Simulation summary

According to HSE06 hybrid DFT, As on the S site (As<sub>S</sub>) in cinnabar (HgS) (P3<sub>2</sub>21) (site fraction 1/12) (remark: doubtful) has a computed widest gap near the Fermi level of 1.143 eV. Measurements on undoped HgS (P3121) find a band gap of 2.0 eV (red form).
At the PBE+D3 level, P substituting for Se in Zn2SSe (P-4m2) (under -0.8% of biaxial strain in the (001) plane, 1 in 8) shows a computed widest gap near the Fermi level of 1.609 eV and a computed gap between filled and empty levels of 0.000 eV.
According to rev-vdW-DF2, the neutral O interstitial (O<sub>i</sub>) in ordered W<sub>0.25</sub>Mo<sub>0.75</sub>Se<sub>2</sub> (P-6m2) (simulation box of 36 atoms) (remark: doubtful: the cells may differ in a second way, such as a distortion that only some of them made, so their differences needn't come from the stated change) has a computed widest gap near the Fermi level of 0.721 eV and a computed gap between filled and empty levels of 0.721 eV.
According to DFT (PBE), SiC (R-3m) has a computed widest gap near the Fermi level of 0.431 eV and a computed gap between filled and empty levels of 0.431 eV. In experiments on SiC (4H, P63mc), the band gap is 3.2 eV (300 K).
According to mBJ, Al on the Ge site (Al<sub>Ge</sub>) (site 5 of 7) in ordered Ge<sub>0.875</sub>Si<sub>0.125</sub> (P3m1) (site fraction 1/28) has a computed widest gap near the Fermi level of 0.488 eV and a computed gap between filled and empty levels of 0.000 eV.
According to DFT (PBEsol), a neutral vacant As site (Va<sub>As</sub>) in ilmenite-type LiAsO<sub>3</sub> (R-3) (simulation box of 40 atoms) has a computed widest gap near the Fermi level of 2.976 eV and a computed gap between filled and empty levels of 0.151 eV.
According to r2SCANh, Te on the Cl site (Te<sub>Cl</sub>) in ScCl<sub>3</sub> (R-3) ((0001)-oriented, in-plane biaxial strain of +1.5%, 1 of 24 sites doped) (remark: doubtful) has a computed widest gap near the Fermi level of 1.913 eV.
According to DFT (PBEsol), Al on the Zn site (Al<sub>Zn</sub>) in ordered Mg<sub>0.6</sub>Zn<sub>0.4</sub>O (R-3m) (site fraction 1/14) has a computed widest gap near the Fermi level of 2.398 eV and a computed gap between filled and empty levels of 0.000 eV.
At the DFT (PBEsol) level, defect chalcopyrite HgGa<sub>2</sub>S<sub>4</sub> (with +1% equibiaxial strain applied parallel to (001)) shows a computed widest gap near the Fermi level of 1.597 eV and a computed gap between filled and empty levels of 1.597 eV. Experiment gives unstrained HgGa2S4 (I-4) a band gap of 2.84 eV.
At the DFT (PBE) level, a neutral vacant Al site (Va<sub>Al</sub>) in ScAlCTe (R3m) (simulation box of 28 atoms) (remark: doubtful: the moment doesn't fit the electron count, so bands are partly filled on this k-mesh) shows a computed widest gap near the Fermi level of 0.492 eV and a computed gap between filled and empty levels of 0.000 eV.
According to HSE06@PBE, Ga<sub>3</sub>Al<sub>3</sub>NP<sub>5</sub> (Cm) has a computed widest gap near the Fermi level of 0.747 eV and a computed gap between filled and empty levels of 0.747 eV.
According to r2SCAN meta-GGA, a neutral vacant Na site (Va<sub>Na</sub>) in NaCdSb (Pnma) (simulation box of 24 atoms) has a computed widest gap near the Fermi level of 0.534 eV and a computed gap between filled and empty levels of 0.000 eV.
According to DFT (PBEsol), LiAl<sub>5</sub>O<sub>8</sub> (Pmna) has a computed widest gap near the Fermi level of 4.942 eV and a computed gap between filled and empty levels of 4.942 eV.
According to HSE06@PBE, a neutral O vacancy (next to 3 Si) in SnSi3O8 (Cmmm) (24-atom cell) has a computed widest gap near the Fermi level of 3.028 eV and a computed gap between filled and empty levels of 3.028 eV.
At the DFT (PBE) level, a neutral vacant Si site (Va<sub>Si</sub>) (site 4 of 4) in PbSi<sub>4</sub>C<sub>5</sub> (R3m) (simulation box of 30 atoms) (remark: doubtful: the moment doesn't fit the electron count, so bands are partly filled on this k-mesh) shows a computed widest gap near the Fermi level of 0.228 eV and a computed gap between filled and empty levels of 0.000 eV.
At the HSE06@PBE level, a neutral Se antisite on the S site (Se<sub>S</sub>) in ordered CdS<sub>0.5</sub>Se<sub>0.5</sub> (R3m) (simulation box of 28 atoms) shows a computed widest gap near the Fermi level of 1.535 eV and a computed gap between filled and empty levels of 1.535 eV.
According to WC, MgZn<sub>2</sub>O<sub>3</sub> (P3m1) has a computed widest gap near the Fermi level of 1.155 eV and a computed gap between filled and empty levels of 1.155 eV. Experimentally, MgZn2O3 (alloy, P63mc) has a band gap of 3.99 eV (film, optical transmission).
At the DFT (PBEsol) level, Nb on the Mo site (Nb<sub>Mo</sub>) in Li<sub>2</sub>HfMoO<sub>6</sub> (R3) (site fraction 1/4) shows a computed widest gap near the Fermi level of 2.518 eV and a computed gap between filled and empty levels of 0.000 eV.
According to PBE0, a neutral Al antisite on the P site (Al<sub>P</sub>) (site 2 of 2) in ordered AlP<sub>0.4</sub>As<sub>0.6</sub> (R3m) (simulation box of 70 atoms) (remark: doubtful) has a computed widest gap near the Fermi level of 1.269 eV.
According to DFT (PBE), a neutral vacant O site (Va<sub>O</sub>) (site 8 of 8) in TaNbV<sub>2</sub>O<sub>10</sub> (Pm) (simulation box of 28 atoms) has a computed widest gap near the Fermi level of 1.278 eV and a computed gap between filled and empty levels of 0.084 eV.
According to r2SCAN meta-GGA, Si on the Ga site (Si<sub>Ga</sub>) (site 2 of 2) in Ga<sub>2</sub>AlN<sub>3</sub> (P6<sub>3</sub>mc) (site fraction 1/16) has a computed widest gap near the Fermi level of 2.764 eV and a computed gap between filled and empty levels of 0.000 eV. In experiments on Ga2AlN3 (alloy, P63mc), the band gap is 4.09 eV (film, photoluminescence peak).
At the HSE06@PBE level, a neutral Al-on-In antisite in Ga2AlInO6 (R3) (40-atom cell) shows a computed widest gap near the Fermi level of 4.382 eV and a computed gap between filled and empty levels of 4.382 eV.
At the DFT (PBE) level, a neutral C antisite on the B site (C<sub>B</sub>) in BC<sub>2</sub>N (Pmm2) (simulation box of 32 atoms) shows a computed widest gap near the Fermi level of 1.616 eV and a computed gap between filled and empty levels of 0.000 eV. Experiment gives undoped BC2N (phase not stated) a band gap of 2.0 eV.
According to PBE0, GaBS<sub>2</sub> (P-6m2) has a computed widest gap near the Fermi level of 3.131 eV and a computed gap between filled and empty levels of 3.131 eV.
According to HSE06 hybrid DFT, a neutral Ga antisite on the Y site (Ga<sub>Y</sub>) in YGaO<sub>3</sub> (R32) (simulation box of 40 atoms) has a computed widest gap near the Fermi level of 4.628 eV and a computed gap between filled and empty levels of 4.628 eV.
At the HSE06@PBE level, Zn<sub>2</sub>HfO<sub>4</sub> (Fd-3m) shows a computed widest gap near the Fermi level of 4.333 eV and a computed gap between filled and empty levels of 4.333 eV.
At the HSE06@PBE level, a neutral P-on-In antisite (site 2 of 3) in In3Al2P3As2 (Cm) (30-atom cell) shows a computed widest gap near the Fermi level of 0.810 eV and a computed gap between filled and empty levels of 0.810 eV.
At the DFT-LDA level, Al<sub>3</sub>PAs<sub>2</sub> (Imm2) shows a computed widest gap near the Fermi level of 1.364 eV and a computed gap between filled and empty levels of 1.364 eV.
According to r2SCAN meta-GGA, CsNiCl<sub>3</sub> (P6<sub>3</sub>/mmc) has a computed widest gap near the Fermi level of 2.445 eV and a computed gap between filled and empty levels of 2.272 eV. As measured, it has an optical gap of 3.51 eV (powder, diffuse reflectance).
At the AM05 level, WMoO6 (P4/n) shows a computed widest gap near the Fermi level of 0.750 eV and a computed gap between filled and empty levels of 0.750 eV.
According to DFT (PBE), a neutral Bi vacancy (next to 3 Se and 3 Te) in a sheet of GeBi2Se2Te2 (28-atom cell) has a computed widest gap near the Fermi level of 0.349 eV and a computed gap between filled and empty levels of 0.000 eV.
At the DFT (PBEsol) level, GeTe (Cm) (with -1.5% equibiaxial strain applied parallel to (11-20)) shows a computed widest gap near the Fermi level of 0.200 eV and a computed gap between filled and empty levels of 0.200 eV. Experiment gives unstrained GeTe (distorted rock salt, R3m) a band gap of 0.6 eV.